Simulation summary

| Compound | Space group | System | observed | Theory | Result |
|---|---|---|---|---|---|
| ordered Cs$_{0.5}$Rb$_{0.5}$N$_3$ | P4/mbm | - | - | r2SCAN | total magnetic moment per atom 0.0 μB per atom |
| Cs$_2$NaBi | P6$_3$/mmc | - | - | r²SCAN+rVV10 | volume 46 Å³/atom |
| Tl$_2$AgCuI$_4$ | I-42m | - | - | r2SCAN | volume 33 Å³/atom |
| LiNiH$_2$ | P4/mmm | - | - | r2SCAN | formation energy from the elements -0.2 eV atom⁻¹ |
| MgWO$_4$ (magnesium tungstate) | Cmcm | - | MgWO4 (P2/c): formation enthalpy = -366.3 kcal/mol, or -2.647 eV/atom (298 K) | r2SCAN | formation energy from the elements -2.6 eV atom⁻¹ |
| SbF4 | Cm | - | - | HSE06 | calculated VBM–CBM gap 3.5 eV |
| InTeI | P2$_1$/c | - | - | r2SCAN | ε$_∞$ 6.27 |
| PbFCl-type calcium hydride bromide | - | - | - | r²SCAN+rVV10 | electron density-of-states effective mass 0.89 m0; smallest principal value of the conduction-band effective mass tensor 0.55 m0; maximum directional electron effective mass 2.68 m0; vertical energy gap from the conduction band edge to the next band up 0.70 eV; m*$_{DOS}$,h 1.46 m0; hole effective mass in the lightest direction 0.47 m0 |
| BiSbBr$_2$ | C2/m | - | - | r²SCAN+D4 | ν$_{NQR}$ of the highest-frequency ²⁰⁹Bi line 234.9 MHz |
| Pb$_2$GaTaO$_6$ | R3 | - | - | r2SCAN | formation energy from the elements -2.1 eV atom⁻¹ |
| InAlO$_3$ | P6$_3$/mmc | - | - | derived from G0W0 from r²SCAN | calculated fundamental band gap from G₀W₀ 4.81 eV |
| ScGaAl$_3$ | Cmmm | - | - | PBEsol | total magnetic moment per atom 0.0 μB per atom |
| BiGeAsO6 | P312 | - | - | DD-r²SCANH with spin-orbit coupling | calculated VBM–CBM gap 4.0 eV |
| tetragonal palladium oxide | - | - | volume = 12.23 Å³/atom (diffraction) | r2SCAN | volume 13 Å³/atom |
| Sr$_2$VO$_4$(OH) | P2$_1$/c | window: 700 1400 | - | r2SCAN | phonon frequency ω of the strongest Raman-active mode with 700 < ω < 1400 cm⁻¹ 848 cm⁻¹; scattering efficiency S of the strongest band at Raman shifts from 700 to 1400 cm⁻¹ 91.5 10⁻⁹ per cm and steradian; combined scattering efficiency of all Raman peaks from 700 to 1400 cm⁻¹ (longitudinal optical phonons omitted) 196.5 10⁻⁹ per cm and steradian; peak area of the strongest Raman mode in the 700–1400 cm⁻¹ region normalized to the area of the entire spectrum 17 %; ω$_{max}$(Γ) without LO-TO splitting 3517 cm⁻¹ |
| Nd$_2$Ni$_3$As$_4$ | C222 | - | - | a learned potential, at 300 K with vibrations, on a structure that the potential relaxed and DFT didn't | finite-temperature volume V at 300 K (MLIP, vibrations included) 17.71 Å³/atom |